DFT results

* Tl4Nb2S11 (P-1): optB86b-vdW calculated band gap 1.13 eV
* Cu3N (Pm-3m), on the r2SCAN structure: DD-RSH-CAM with spin-orbit coupling calculated band gap 1.14 eV; vs expt.: optical gap = 1.92 eV (anti-ReO3, UV-vis absorption)
* monoclinic gallium sesquisulfide: rev-vdW-DF2 calculated band gap 1.62 eV; vs expt.: band gap = 3.2 eV
* rhombohedral Na3Li(SO4)2·6H2O (R3c, no. 161): r2SCANh calculated band gap 6.86 eV
* C40 CrSi2 (P6222): BEEF-vdW calculated band gap 0.38 eV; vs expt.: band gap = 0.4 eV (hexagonal C40, quoted from earlier experiments)
* B1 lithium bromide, structure from r2SCAN relaxation: an optimally tuned hybrid with spin-orbit coupling calculated band gap 7.77 eV; vs expt.: band gap = 7.9 eV
* cubic BAs (F-43m), on the r2SCAN structure: r2SCANh calculated band gap 1.85 eV; vs expt.: band gap = 1.82 eV (zincblende)
* monoclinic zinc phosphorus trisulfide (Zn2P2S6) (C2/m, no. 12): MS2 calculated band gap 2.63 eV; vs expt.: optical gap = 3.4 eV
* triclinic KSbSe2 (P-1, no. 2), using the r2SCAN-rVV10 relaxed structure: GLLB-SC calculated band gap 2.60 eV
* SbTeI (C2/m): MS2 calculated band gap 0.91 eV; vs expt.: SbTeI (phase not stated): optical gap = 1.25 eV (along c, light polarised E parallel to c)
* tetragonal Li2PbGeS4 (I-42m, no. 121): PBE0 calculated band gap 3.72 eV; vs expt.: band gap = 2.41 eV (tetragonal)
* rock-salt yttrium mononitride (Fm-3m, no. 225), structure from r2SCAN relaxation: G0W0@PBE calculated band gap 0.96 eV; vs expt.: band gap = 1.5 eV
* TeI4 (I41/amd): r2SCANh calculated band gap 2.55 eV
* LiGaSe2 (Pna21): HSE calculated band gap 3.17 eV; vs expt.: band gap = 3.57 eV
* orthorhombic KAg11V4O16 (Pbca, no. 61), structure from r2SCAN relaxation: PBE0 calculated band gap 2.81 eV
* monoclinic YCd4O(BO3)3 (Cm, no. 8), structure from r2SCAN relaxation: r2SCAN0 calculated band gap 4.84 eV
* cubic Cd4As2I3 (Pa-3, no. 205): r2SCANh calculated band gap 2.29 eV
* monoclinic Na2CdSnS4 (C2, no. 5), using the r2SCAN-rVV10 relaxed structure: HISS calculated band gap 3.46 eV
* Mn4Nb2O9 (P-3c1): revPBE calculated band gap 1.58 eV
* orthorhombic PrLuSe3 (Cmcm, no. 63): OFR2 (remark: 4f levels left out) calculated band gap 0.51 eV; vs expt.: optical gap = 1.56 eV (at an unstated temperature, by diffuse reflectance)
* marcasite-type ruthenium diphosphide, structure from r2SCAN relaxation: DD-RSH-CAM with spin-orbit coupling calculated band gap 0.83 eV; vs expt.: optical gap = 0.8 eV (single crystal, 298 K, contains 0.85 wt% Sn from flux, optical absorption edge)
* KTaO3 (Pm-3m): DFT-LDA calculated band gap 2.13 eV; vs expt.: band gap = 3.5 eV (n-type)
* wurtzite-stannite copper cadmium germanium sulfide: rev-vdW-DF2 calculated band gap 0.34 eV; vs expt.: band gap = 2.05 eV (orthorhombic)
* hexagonal InGaO3 (P6_3/mmc, no. 194), structure from r2SCAN relaxation: G0W0@PBE calculated band gap 3.28 eV; vs expt.: InGaO3 (β-Ga2O3 type, C2/m): band gap = 3.3 eV (approximate)
* cubic yttrium gallium garnet (Y3Ga5O12) (Ia-3d, no. 230), structure from r2SCAN relaxation: r2SCANh calculated band gap 5.15 eV; vs expt.: optical gap = 5.5 eV (295 K, absorption onset)
* jalpaite (Ag3CuS2), structure from r2SCAN relaxation: CAM-B3LYP calculated band gap 3.52 eV; vs expt.: band gap = 1.05 eV (jalpaite, 298 K, direct)
* trigonal Cs3Bi2I6Cl3 (P-3m1, no. 164), using the r2SCAN-rVV10 relaxed structure: CAM-B3LYP calculated band gap 5.08 eV; vs expt.: optical gap = 2.07 eV
* tetragonal Ba3InS4Cl (I4/mcm, no. 140), using the r2SCAN-rVV10 relaxed structure: mTASK calculated band gap 4.52 eV
* hexagonal caesium arsenide (Cs3As) (P6_3cm, no. 185), using the r2SCAN-rVV10 relaxed structure: HISS calculated band gap 0.82 eV
* cubic LiCu3TiS4 (P-43m, no. 215), structure from r2SCAN relaxation: B3LYP calculated band gap 2.96 eV; vs expt.: band gap = 2.23 eV (powder, diffuse reflectance)
* CsSCN (Pnma): MS2 calculated band gap 4.81 eV
* orthorhombic CsErZnSe3 (Cmcm, no. 63): vdW-DF3-opt2 (remark: 4f levels left out) calculated band gap 2.06 eV; vs expt.: optical gap = 2.56 eV (for the face normal to the 10.9 Å axis, at an unstated temperature, by optical absorption, on a single crystal)